Calculated properties

With r2SCAN meta-GGA, we obtain for a neutral Te-on-Se antisite in a sheet of Ga4TeSeS2 (32-atom cell, from the pure elements) an E_f of 0.79 eV.
With DFT-LDA, we obtain for a two-dimensional (2D) nanosheet of HfVS4 (space group No. 10) (2 ML) a magnetic moment per atom of 0.07 μ_B/atom.
With DFT (PBEsol), we obtain for the (010) surface of SnSi2Ge3 (space group Imm2) (18.2 Å film, hydrogen-capped) a surface formation energy with respect to the bulk and H2 molecules of 0.274 J/m^2.
Calculations on chalcopyrite AlAgTe2(110) surface (6.6 Å thin film) with HSE06@PBE yield an electron affinity χ of 4.66 eV.
Calculations on ordered Cd0.8Hg0.2S(100) surface (space group No. 119) (8.4 Å thin film) with LAK yield an electron affinity χ of 4.42 eV.
With PBE+D3(BJ), we obtain for a two-dimensional (2D) nanosheet of MoAsF (space group No. 160) (3 ML) a cleaving energy of 0.48 J/m^2.
Measurements on Ga0.25Al0.75N (alloy, wurtzite, P63mc) find a band gap of 5.25 eV (film, 300 K, deep-UV photoluminescence). Calculations on ordered Ga0.25Al0.75N(11-20) surface (space group No. 166) (7.3 Å thin film) with DFT (PBE) yield a calculated smallest direct gap of 0.203 eV.
Measurements on LuCu5 (F-43m) find a = 6.97 Å (powder). Calculations on LuCu5 (space group F-43m) with r2SCAN meta-GGA yield an a of 6.904 angstrom.